DFT results

Formula	Symmetry	Case	Functional	Remark	Calculated band gap [eV]	experiment
CuAuCdGeS3Te	P1	at 1 GPa	HSEsol	-	0.84	-
Pb2CaMoO6	C2/m	-	N12	-	1.32	-
ScCuSi	Cmcm	-	DFT-r2SCAN	-	0.00	-
Rb3K3Hg3Te2Se	Imm2	-	DFT-HSE06	-	2.46	-
SiF4	I-43m	at 6 GPa	TASK	-	11.34	-
Se2S	C2	+1.2% biaxial strain in the (010) plane	DFT (LDA)	-	0.99	-
PdPbF6	R-3	-	DFT-HSE06	doubtful: it relaxed to a cell whose proportions differ from the given one's by over 8%	3.53	-
ZnPbHg2SeTe3	Pmm2	-	M05-2X	-	2.49	-
ordered Ga0.4Al0.6N	R3m	at a pressure of 6 GPa	DFT-HSE06	-	4.31	Ga0.4Al0.6N (alloy, wurtzite, P63mc): band gap = 4.72 eV (film, 295 K, optical transmission)
half-Heusler HfPtGe	F-43m	+3.6% uniaxial strain along [001], other dimensions held	DFT-HSE06	-	1.35	-
Y2ZrAl6	P6/mmm	-	HISS	-	0.00	-
AlTeS	Cmcm	at a pressure of 4.5 GPa	DFT-HSE06	-	0.00	-
InAl3P2Sb2	Cmm2	-	GW (G₀W₀@HSE06)	-	1.26	-
HgMoO4	C2/c	ε_biax = +1.2% in the (100) plane	DFT-HSE06	-	3.62	-
Rb3SbSe4	I-43m	-	evGW0@PBEsol	-	3.41	-
B2 AuMg	-	-	OFR2	-	0.00	-